Crystal; Space group; Case; Theory; Result; expt.
BiInSe3; R3m; -; r2SCAN+rVV10; phonon thermal conductivity κph in the direction where it is highest, from the Boltzmann equation with r2SCAN at 300 K 1.22 W m-1 K-1; -
CaSeO4; Pbcn; -; DFT-r2SCAN; phonon thermal conductivity κph in the direction where it is highest, from the Boltzmann equation with r2SCAN at 300 K 6.35 W m-1 K-1; -
hexagonal antiperovskite Ba3BiN; -; -; r2SCAN+rVV10; phonon thermal conductivity κph in the direction where it is highest, from the Boltzmann equation with r2SCAN at 300 K 2.79 W m-1 K-1; -
ordered CuIn0.5Ga0.5Se0.5S1.5; P1; -; DFT-r2SCAN; phonon thermal conductivity κph in the direction where it is highest, from the Boltzmann equation with r2SCAN at 300 K 7.30 W m-1 K-1; -
beta-Al2TiO5; Cmcm; -; DFT-r2SCAN; phonon thermal conductivity κph in the direction where it is highest, from the Boltzmann equation with r2SCAN at 300 K 13.20 W m-1 K-1; -
YAlTeO6; P-31c; -; DFT-r2SCAN; "phonon thermal conductivity κph in the direction where it is highest, from the Boltzmann equation with r2SCAN at 300 K 12.63 W m-1 K-1; κL(isotopically pure)/κL(natural) − 1 (r2SCAN, 300 K) 0.88 %"; -
CsGaS2-mC16; C2/c; -; DFT-r2SCAN; phonon thermal conductivity κph in the direction where it is highest, from the Boltzmann equation with r2SCAN at 300 K 3.57 W m-1 K-1; -
ordered Mg0.875Cd0.0625Zn0.0625O; P4/mmm; -; DFT-r2SCAN; phonon thermal conductivity κph in the direction where it is highest, from the Boltzmann equation with r2SCAN at 300 K 15.94 W m-1 K-1; -
GaS; R-3m; -; r2SCAN+rVV10; phonon thermal conductivity κph in the direction where it is highest, from the Boltzmann equation with r2SCAN at 300 K 33.34 W m-1 K-1; -
Rb2SiAs2; Ibam; -; DFT-r2SCAN; "phonon thermal conductivity κph in the direction where it is highest, from the Boltzmann equation with r2SCAN at 300 K 2.47 W m-1 K-1; ratio of polycrystalline to single-crystal lattice thermal conductivity for 50 nm grains at 300 K in r2SCAN 70 %"; -
Sc2TiO5; Cmc21; -; DFT-r2SCAN; phonon thermal conductivity κph in the direction where it is highest, from the Boltzmann equation with r2SCAN at 300 K 9.47 W m-1 K-1; -
scheelite-type ScVO4; I41/a; -; DFT-r2SCAN; phonon thermal conductivity κph in the direction where it is highest, from the Boltzmann equation with r2SCAN at 300 K 6.10 W m-1 K-1; -
chalcopyrite CuAlTe2; -; temperature: 300; DFT-r2SCAN; "phonon thermal conductivity κph in the direction where it is highest, from the Boltzmann equation with r2SCAN at 300 K 9.90 W m-1 K-1; κL (avg., isotopically pure, 300 K, r2SCAN-BTE) 10.08 W m-1 K-1; relative weight of four-phonon processes in the scattering of heat-conducting phonons at 300 K (r2SCAN Boltzmann transport) 16.0 %; thermal-conductivity-weighted median phonon mean free path at 300 K from r2SCAN BTE calculations 150.7 nm; lattice thermal conductivity κa at 300 K from r2SCAN BTE calculations 9.90 W m-1 K-1; r2SCAN lattice thermal conductivity κL in the b direction at 300 K from the phonon Boltzmann equation 9.90 W m-1 K-1"; thermal conductivity 5.6 W/(m K) (300 K, less the electrons' part)
perovskite PrScO3; -; -; DFT-r2SCAN; "phonon thermal conductivity κph in the direction where it is highest, from the Boltzmann equation with r2SCAN at 300 K 5.90 W m-1 K-1; κL(isotopically pure)/κL(natural) − 1 (r2SCAN, 300 K) 0.1 %"; -
Bi2OS2; C2/m; -; r2SCAN+rVV10; phonon thermal conductivity κph in the direction where it is highest, from the Boltzmann equation with r2SCAN at 300 K 4.55 W m-1 K-1; -
Mg2CdTe3; Cc; -; DFT-r2SCAN; phonon thermal conductivity κph in the direction where it is highest, from the Boltzmann equation with r2SCAN at 300 K 5.44 W m-1 K-1; -